Simulation summary

Formula & Space group & observed & Method & Remark & Result \\
\hline
cubic Ag2 Mo1 O4 & Fd-3m, No. 227 & static permittivity 8.1 (polycrystal, microwave permittivity) & PBE+U & - & ε(0) 13 \\
rhombohedral Pt1 Te1 & R-3m, No. 166 & volume 22.65 Å³/atom (diffraction) & r2SCAN0 & - & cell volume per atom 23 Å³ per atom \\
spinel HgCr$_{2}$Se$_{4}$ & - & - & r2SCAN+D3 & D3 may have made this false & cell volume per atom 22 Å³ per atom \\
USi2 & I41/amd & a = 3.922, c = 14.154 Å (diffraction) & r2SCAN+D4 & - & a-axis lattice constant 3.931 Å; unit cell dimension c 14.357 Å \\
O'3-NaNiO$_{2}$ & C2/m, No. 12 & bulk modulus 119.6 GPa (monoclinic Jahn-Teller distorted layered, 290 K, high-pressure neutron powder diffraction) & r2SCAN+rVV10 & - & bulk modulus B$_{0}$ 137 GPa \\
hexagonal Sc$_{3}$In & - & Debye temperature 343 K (from elastic constants, sound velocity) & r2SCAN+rVV10 & - & v$_{L}$ 5.31 km s⁻¹; S-wave velocity V$_{S}$ 3.12 km s⁻¹; Debye temp. 362 K \\
T′-Nd$_{2}$CuO$_{4}$ & - & a = 3.942, c = 12.165 Å (tetragonal, ceramic, 298 K, powder X-ray diffraction) & hybrid DFT (HSE06) & - & a-axis lattice constant 3.950 Å; unit cell dimension c 12.230 Å \\
LaV2Al20 & Fd-3m & - & DFT (r2SCAN) & - & heat of formation -0.2 eV per atom \\
GdScS3 & Pnma & volume 21.24 Å³/atom (diffraction) & RPBE & - & cell volume per atom 22 Å³ per atom \\
Zn$_{2}$SiO$_{4}$-I & - & - & r2SCAN+rVV10 & - & cohesive energy (E$_{c}$) 5.09 eV per atom \\
pyrite-type RuS2 & Pa-3 & a = 5.58 Å (pyrite) & DFT (r2SCAN) & - & a-axis lattice constant 5.631 Å \\
orthorhombic Os2 Si3 & Pbcn, No. 60 & formation enthalpy -49.5 kcal/mol, or -0.429 eV/atom (298 K) & PBE0 & - & heat of formation -0.6 eV per atom \\
zincospiroffite (Zn$_{2}$Te$_{3}$O$_{8}$) & - & formation enthalpy -1722 kJ/mol (powder, 298.15 K, acid-solution calorimetry in 5 N HCl) & DFT (PBE) & - & heat of formation -1.1 eV per atom \\
Na2O & Fm-3m & volume 14.25 Å³/atom (diffraction) & PET-MAD (a learned potential that was trained on r2SCAN), at its own relaxed structure and not DFT's & - & cell volume per atom 14 Å³ per atom \\
cubic B1 N1 & F-43m, No. 216 & B1 N1 (hexagonal (h-B1 N1), P63/mmc): smallest direct gap 6.45 eV (film, doped, 300 K, photocurrent excitation spectroscopy) & B3LYP & - & calculated lowest direct bandgap 10.92 eV \\
empressite (AgTe) & - & - & BEEF-vdW & - & heat of formation 0.0 eV per atom \\